Calculated properties

hafnium titanium telluride (Hf2TiTe6), neutral titanium antisite on the tellurium site (next to 3 Hf) in a sheet, 27-site supercell by DFT-HSE06 (remark: doubtful) → work function Φ 4.61 eV
tetragonal intermetallic Ca5Mg4Y (1 0 1) (#123), 7.6 Å thin film by HSE12s (remark: doubtful: the cells may differ in a second way, such as a distortion that only some of them made, so their differences needn't come from the stated change) → work function Φ 2.90 eV
ZrSnSe4, Y substituting for Zr in a sheet, 1 in 4 by DFT-HSE06 (remark: doubtful) → work function Φ 6.73 eV
IrSn2 (Fm-3m), (311) surface, 5.7 Å film by DFT-r2SCAN → work function Φ 4.59 eV
Ta3VN4 (P-6m2), (11-20) surface, 5.8 Å film by DFT-HSE06 (remark: doubtful: the k-mesh, or the interpolation on it, may be too coarse) → work function Φ 4.26 eV
tetragonal intermetallic Zr2AuAg (1 0 0) (#139), 10.6 Å thin film by DFT-HSE06 → work function Φ 3.70 eV
Ag3Al7, (110) film, about 12 Å thick ({551} on the underlying cubic axes), with Co for the outermost Al by DFT-PBEsol → work function Φ 4.47 eV
rhombohedral intermetallic Ag3Al (11-20) (#166), 7.2 Å thin film by SG4 → work function Φ 4.21 eV
intermetallic CaCu2Al, thin film exposing the (11-20) face, about 10 Å thick, with tin in place of the outermost aluminum by rev-vdW-DF2 → work function Φ 4.18 eV
LaTaGe (P4/nmm), (100) surface, 10.1 Å film by DFT-r2SCAN → work function Φ 3.19 eV
YbCr2Si2 (I4/mmm), (100) surface, 5.6 Å film by mBEEF (remark: doubtful) → work function Φ 3.98 eV
orthorhombic strontium arsenide (SrAs) (#71), (1 0 0) facet, 11.4 Å thin film by rev-vdW-DF2 → work function Φ 3.10 eV
SiBiTe3, neutral Si-on-Bi antisite in a sheet, 30-atom cell by DFT (LDA) → work function Φ 5.08 eV
orthorhombic intermetallic ScZr2Co (1 0 0) (#62), 15.4 Å thin film by DFT-HSE06 → work function Φ 3.47 eV
hexagonal cobalt (0001) (#191), 10.4 Å thin film by TASK → work function Φ 3.70 eV [experiment: Co (hcp, P63/mmc): work function = 5.1 eV ((0001) face, 300 K, photoemission)]
MoPd5 (P-62m), (10-10) surface, 16.5 Å film by DFT-r2SCAN → work function Φ 4.73 eV
orthorhombic intermetallic CoGa2 (0 0 1) (#63), 12.1 Å thin film by r²SCAN+rVV10 → work function Φ 4.34 eV
trigonal hafnium titanium selenide (Hf2TiSe6) (#162), 2D slab, 4 layers thick by DFT (LDA) → work function Φ 5.56 eV
Ti2Ru3Ni2Al3 (P4mm), (110) surface, 8.5 Å film by DFT-HSE06 → work function Φ 4.67 eV
Mg2Ga2S2Se3, chlorine at the sulfur position in a sheet, x_Cl = 25% by DFT-PBEsol (remark: doubtful: the k-mesh, or the interpolation on it, may be too coarse) → work function Φ 4.08 eV
rhombohedral intermetallic BaSrZnAl (11-20) (#160), 8.9 Å thin film by r²SCAN+SOC → work function Φ 2.79 eV
intermetallic BaCaZn, thin film exposing the (100) face, ≈14-Å-thick layer with the outermost Ca substituted by Mg, indices in the ordered crystal's lattice basis by HISS+SOC → work function Φ 2.71 eV
rhombohedral intermetallic Ta6Nb (10-10) (#148), 10.6 Å thin film by DFT-HSE06 → work function Φ 4.42 eV
Hf5C4N, thin film exposing the (100) face, ~11 Å thick ({310} of the parent cubic lattice), outermost C replaced by Si by DFT-HSE06 (remark: doubtful) → work function Φ 4.95 eV
cubic intermetallic CaAuAgIn (1 1 0) (#216), 9.8 Å thin film by r²SCAN+rVV10 → work function Φ 3.31 eV
Y3Cu2 (Cmmm), (110) surface, 8.5 Å film by DFT-r2SCAN → work function Φ 3.11 eV
Sc2CoSi2 (P4/mbm), (100) surface, 12.2 Å film by DFT-r2SCAN → work function Φ 3.49 eV
La2Pt2Au (P4/mbm), (101) surface, 12.1 Å film by vdW-DF-cx → work function Φ 2.39 eV
orthorhombic intermetallic TaPt (0 0 1) (#51), 14.9 Å thin film by rev-vdW-DF2 → work function Φ 4.44 eV
tetragonal intermetallic AgCu2Al2 (1 0 1) (#127), 10.3 Å thin film by DFT-r2SCAN → work function Φ 4.61 eV
NbVS5 (P21/m), sheet, 2 layers by HSE06+D3(BJ) (remark: doubtful: the k-mesh, or the interpolation on it, may be too coarse) → work function Φ 5.01 eV
Sr2Ga2Ge (C2/m), (010) surface, 6.3 Å film by DFT-HSE06 → work function Φ 2.99 eV